- B8P2As2Bi3Sb in Pm, #6: r2SCAN average volume per atom 16.2 A^3/atom
- YIr2GaSi (yttrium iridium gallium silicide) in P4/nmm, #129: PBEsol average volume per atom 16.9 A^3/atom
- ordered In0.5Al0.5S in C2/m, #12: r2SCAN average volume per atom 25.5 A^3/atom
- NaSrAs (sodium strontium arsenide) in F-43m, #216: HSE06 average volume per atom 31.2 A^3/atom [measured: NaSrAs (P-62m): volume = 27.04 Å³/atom (diffraction)]
- Ag4Cl2IBr in I-4: PET-OMAD-S (machine-learned potential) average volume per atom 28.3 A^3/atom
- intermetallic ZrFeNi4 in F-43m, #216: EAM (force field) average volume per atom 12.2 A^3/atom
- tetragonal yttrium niobate in I4_1/a, #88: r2SCAN+D3(BJ) average volume per atom 12.2 A^3/atom [measured: YNbO4 (C2/c): volume = 12.36 Å³/atom (diffraction)]
- intermetallic BaSrAu2Sn in C2, #5: PBEsol average volume per atom 28.1 A^3/atom
- ordered Ta0.5Nb0.5Fe3 in P4/mmm, #123: SevenNet-0 (machine-learned potential) average volume per atom 13.0 A^3/atom
- Mn2Fe2PdPt5Ni6 in Fmm2: PBEsol average volume per atom 12.6 A^3/atom
- Ba3Zr2PbO9 (barium zirconium lead oxide) in P-3m1, #164: MACE-MPA-0 (machine-learned potential) average volume per atom 15.7 A^3/atom
- intermetallic RuNi4 in I4/m, #87: PBEsol average volume per atom 10.9 A^3/atom
- Rb3K2CuAsP in R3m, #160: HSE06 average volume per atom 32.4 A^3/atom
- Sc5In2Al in I4/mmm: r2SCAN+D3(BJ)-ATM average volume per atom 21.8 A^3/atom
- intermetallic Ru3Co4Rh in Pmm2, #25: r2SCAN average volume per atom 12.3 A^3/atom
- Sc2In4TeS7 in Pm: rev-vdW-DF2 average volume per atom 25.7 A^3/atom
- intermetallic Y5RuCu4 in P4/mmm, #123: r2SCAN average volume per atom 20.5 A^3/atom
- YAsO in Imm2: r2SCAN average volume per atom 18.4 A^3/atom
- intermetallic Co7Ni in Fm-3m, #225: PET-OMat-S (machine-learned potential) average volume per atom 10.8 A^3/atom
- rutile stannic oxide in P4_2/mnm, #136: SevenNet-l3i5 (machine-learned potential) average volume per atom 12.6 A^3/atom [measured: volume = 11.92 Å³/atom (diffraction)]
- Si3Ge2C3 in C2, #5: PET-OMAD-S+D3(BJ) (machine-learned potential) average volume per atom 12.9 A^3/atom
- In3Se3S in R-3m, #166: PET-MAD-S 1.6 (machine-learned potential) average volume per atom 26.8 A^3/atom
- Ba2PbF6 in Immm: r2SCAN+rVV10 average volume per atom 18.6 A^3/atom
- ordered In0.5Ga0.5LuO3 in C2/m, #12: HSE06 average volume per atom 11.3 A^3/atom